We ran MACE-MPA-0 (machine-learned potential) on neutral interstitial As in InGa5As6 (space group Pmm2) (24-atom cell, from the pure elements) and found that its formation enthalpy is 2.5 eV.

When a C-on-N substitution in delta′-niobium nitride (space group P6_3/mmc) (1 in 18) is calculated with r2SCAN, the density of states N(E) averaged over approximately EF ± 0.4 eV is 0.214 states/eV per atom.

We ran PBE on a (100)-oriented film of AgCuAl (about 8 Å thick, with Pt for the outermost Ag) (remark: doubtful) and found that its density of states N(E) averaged over approximately EF ± 0.2 eV is 0.370 states/eV per atom.

We ran PBE on Li (space group Im-3m) and found that its a-axis lattice constant is 3.438 Å, its mass per unit volume is 0.567 g/cm^3, its average distance from each atom to its closest neighbor is 2.977 Å and its shortest interatomic distance d_min is 2.977 Å. As measured, it has a = 3.509 Å (bcc, 293 K) and a density of 0.531 g/cm³ (293 K, macroscopic).

We ran PBE on a (001)-oriented surface of Ca2Sn (dicalcium stannide) (space group Pnma) (14.4 Å film) and found that its average distance from each atom to its closest neighbor is 3.217 Å, its z_max − z_min of the slab's atomic positions is 13.45 Å and its shortest interatomic distance d_min is 3.104 Å.

We ran revPBE+D3(BJ) on a neutral vacancy on the O sublattice (next to 3 Sn) in Sn3SiO8 (space group Cmmm) (24-atom cell, from the pure elements) (remark: doubtful: it includes the strain energy of another functional's geometry) and found that its formation enthalpy is 4.1 eV.

When P substituting for S (site 2 of 3) in NbWS3Se (space group Pmm2) (8.33% P) is calculated with PBE+D3(BJ), the density of states N(E) averaged over approximately EF ± 0.4 eV is 0.460 states/eV per atom.

When In substituting for Pb in Pb2Bi2Te5 (space group P-3m1) (1 in 8) is calculated with rev-vdW-DF2, the energy of substitution is 0.2 eV.

When Pb6S3Se2Te (space group C2/m) is calculated with PBEsol, the formation enthalpy is -0.5 eV per atom.

We ran r2SCAN on the (10-10) surface of wurtzite SiGe (space group P63mc) (10.2 Å film, hydrogen-capped) and found that its ionization potential (IP) is 4.5 eV.

When a (11-20) film of Ge3C (about 7 Å thick, with Si for the outermost Ge) is calculated with PBE, the ionization potential (IP) is 4.7 eV.

We ran PBEsol on a (100)-oriented film of MnP (manganese phosphide) (about 10 Å thick, with As for the outermost P) and found that its workfunction is 4.7 eV.

When a neutral Ni antisite on the As site in NiAs2O6 (space group P-31m) (27-atom cell) is calculated with PBE, the calculated largest energy gap near the Fermi level is 0.587 eV and the calculated HOMO-LUMO energy gap ΔEHL is 0.000 eV.

When Si3GeO8 (space group C2) is calculated with r2SCAN, the mean Si–neighbor distance (4 nearest neighbors) is 1.615 Å and the mean Ge–neighbor distance (4 nearest neighbors) is 1.735 Å.

We ran PET-OMAD-S (machine-learned potential) on a (001)-oriented surface of W2Mo (space group Fmmm) (6.7 Å film) and found that its surface energy is 3.5 J m-2.

When a (110)-oriented surface of L10 PdPt (17.5 Å film) is calculated with LDA (VWN) (remark: doubtful: it includes the strain energy of another functional's geometry), the surface energy is 2.3 J m-2.

We ran PET-OMat-S (machine-learned potential) on IrCoCdSi (space group P4mm) and found that its formation enthalpy is -0.3 eV per atom.

When a (001)-oriented surface of BiSeCl (bismuth selenochloride) (space group Pnma) (15.6 Å film) is calculated with PBE, the EA is 4.4 eV.

When a N-on-O substitution (next to 2 Mg and 2 Ti) in MgZrTiO5 (space group Amm2) (10% N) is calculated with PBEsol, the calculated largest energy gap near the Fermi level is 1.624 eV and the calculated HOMO-LUMO energy gap ΔEHL is 0.207 eV.

When vacancy-ordered double perovskite cesium tellurium chloride is calculated with LDA, the calculated largest energy gap near the Fermi level is 2.556 eV and the calculated HOMO-LUMO energy gap ΔEHL is 2.556 eV. Experiment gives it an optical gap of 3.15 eV (powder, 300 K, UV-vis absorption).

When Br substituting for Se (next to 3 Ti) in TiSnSe4 (space group P-3m1) (1 in 16) is calculated with r²SCAN+rVV10 (remark: doubtful: it includes the strain energy of another functional's geometry), the energy of substitution is -0.7 eV.

When a Pb-on-Al substitution in GaAlSb2 (space group R3m) (under +2.4% of biaxial strain in the (0001) plane ({111} on the underlying cubic axes), 1 in 7) is calculated with PBEsol, the calculated HOMO-LUMO energy gap ΔEHL is 0.000 eV.

We ran LDA on a (110)-oriented surface of FeCoNi2 (space group Pmmm) (4.0 Å film) (remark: doubtful: it includes the strain energy of another functional's geometry) and found that its surface energy is 3.0 J m-2.

We ran r2SCAN on Sn3Si (space group P-4m2) (remark: doubtful: it includes the strain energy of another functional's geometry) and found that its alloy formation energy referenced to the Fd-3m phases of silicon and tin is 117.2 meV atom⁻¹.